{"compound": "cubic TiS2", "space_group": "No. 227", "system": "(001) plane strained biaxially by +0.75%", "method": "MACE-MPA-0 (machine-learned potential)", "volume per atom [Å³ per atom]": 20.2, "experimental value": "unstrained TiS2 (C2/m): volume 39.12 Å³/atom (diffraction)"}